Computed values

Within r²SCAN+SOC, RuSn2 [I4/mcm, tetragonal] ((110) biaxial strain, ε = +2%) is found to have a DOS near EF (about ±0.2 eV) of 0.604 states/eV per atom, a strain energy of 11.05 meV per atom and an average in-plane stress (σxx + σyy)/2 (tensile > 0) of 4.262 GPa.

Within PBEsol, Na4H4TeS3 [P1] is found to have an E_form of -0.49 eV/atom.

Within SOGGA, hcp cadmium [P6_3/mmc, hexagonal] is found to have an average volume per atom of 20.7 Å^3/atom. Measurements on Cd (P63/mmc) find a volume of 21.59 Å³/atom (diffraction).

ordered Ge0.75Sn0.25 [R-3m, rhombohedral] was studied in HSE06 (remark: doubtful: it includes the strain energy of another functional's geometry), where its E_form equals 0.05 eV/atom.

BeCdO2 [P-4m2, tetragonal] was studied in N12 (remark: without LO-TO splitting), where its highest phonon wavenumber at q = 0 (without LO–TO splitting) equals 747 cm⁻¹.

TaVCo2Sb2 [P-4m2, tetragonal] was studied in MACE-MPA-0 (machine-learned potential), where its elastic modulus C44 equals 45.78 GPa, its ν (Hill average) equals 0.339, its longitudinal sound speed in the polycrystalline material equals 5.001 km s⁻¹, its speed of sound (shear waves, polycrystal) equals 2.469 km s⁻¹ and its Debye temperature derived from elastic moduli equals 320.6 K.

Within HSE06, MnPd3 [Pm-3m, cubic] (in the MnNi3 lattice) is found to have a lowest optical-branch frequency at the BZ center (negative for an imaginary mode) of 228.9 cm⁻¹.

Within HSE06, MoAs2 [Fd-3m] is found to have an E_form of 0.67 eV/atom.